Computed values

| Formula | Space group | Case | Theory | Result | experiment |
|---|---|---|---|---|---|
| Ca5LuGe3 | Imm2 | (101) surface | PBEsol | specific surface energy 0.6 J/m^2 | - |
| Y3Ge2 | R-3 | - | PBEsol | average volume per atom 25 Å3/atom | - |
| orthorhombic CsCdAl$_2$As$_3$ | No. 40 | - | r2SCAN | magnetization M 0.0 μB/atom | - |
| trigonal LiAs | No. 154 | - | r2SCAN | average volume per atom 18 Å3/atom | LiAs (P21/c): volume = 18.01 Å³/atom (diffraction) |